vdW-DF2 run on 3R-InCuO2 finished: average volume per atom = 15.1 Å³/atom [lab value: volume 13.60 Å³/atom (diffraction)]
BLYP run on c-BP finished: bulk modulus B0 = 148 GPa [lab value: bulk modulus 170 GPa (zincblende)]
BEEF-vdW run on Th3P4-type Hf3N4 finished: single-crystal elastic constant C33 = 383 GPa, single-crystal elastic constant C44 = 105 GPa, single-crystal elastic constant C66 = 105 GPa
r2SCAN+D3 run on B1 CrN finished: single-crystal elastic constant C33 = 630 GPa, single-crystal elastic constant C44 = 161 GPa, single-crystal elastic constant C66 = 161 GPa
HSE06+D3 run on VAgK2S4 (space group Fddd, No. 70) finished: theoretical direct band gap = 2.44 eV
rVV10 run on RhCeAs (space group Pnma, No. 62) finished: theoretical electronic band gap = 0.00 eV
r2SCAN+D4 run on O3-CoLiO2 finished: isotropic modulus of rigidity = 105 GPa, Young's modulus (isotropic average) = 261 GPa, Poisson's ratio (polycrystalline average) = 0.240, single-crystal elastic constant C11 = 406 GPa, single-crystal elastic constant C12 = 110 GPa, single-crystal elastic constant C13 = 70.3 GPa [lab value: shear modulus 80 GPa (pulse-echo ultrasound), Young's modulus 198 GPa (pulse-echo ultrasound), Poisson's ratio 0.24 (pulse-echo ultrasound)]
PET-MAD, harmonic, on a structure that the potential relaxed and DFT didn't run on powellite (MoCaO4) (remark: without LO-TO splitting) finished: highest Γ-point phonon frequency = 862 cm-1 [lab value: highest zone-centre phonon 880 cm⁻¹ (scheelite, powder, Raman)]
revPBE run on scheelite-type MoSrO4 (remark: the highest of several in any direction) finished: longitudinal-optical (LO) phonon frequency at the Brillouin zone center = 875 cm-1
B3LYP run on cubic TiEuO3 finished: theoretical direct band gap = 0.83 eV
revTPSS run on claudetite (As2O3) finished: average volume per atom = 16.7 Å³/atom [lab value: volume 16.34 Å³/atom (298 K, diffraction)]
rev-vdW-DF2 run on GdAgGe (space group P-62m) finished: spin moment of gadolinium = 6.95 μ_B
LDA run on tetragonal CsO2 finished: average volume per atom = 20.6 Å³/atom [lab value: volume 24.55 Å³/atom (diffraction)]
PET-OMat (a learned potential that was trained on PBE), at its own relaxed structure and not DFT's run on hauerite (MnS2) (space group Pa-3) finished: enthalpy of formation = -0.29 eV per atom [lab value: formation enthalpy -223.8 kJ/mol (hauerite, 298 K)]
HSE06 run on double hexagonal close-packed La finished: net spin moment = 0.00 μB per atom
BLYP run on tetragonal BiOI (remark: it relaxed far from the starting structure) finished: average volume per atom = 42.7 Å³/atom [lab value: volume 24.34 Å³/atom (295 K, diffraction)]